DFT results

In experiments on RbBr (Fm-3m), the longitudinal speed of sound is 2.58 km/s (B1, polycrystal), the transverse speed of sound is 1.403 km/s (isotropic speed) and the Debye temperature is 129 K (from elastic constants). Within BEEF-vdW, rock-salt rubidium bromide is found to have a longitudinal speed of sound of 2.59 km/s, a transverse speed of sound of 1.45 km/s and a Debye temperature of 131 K.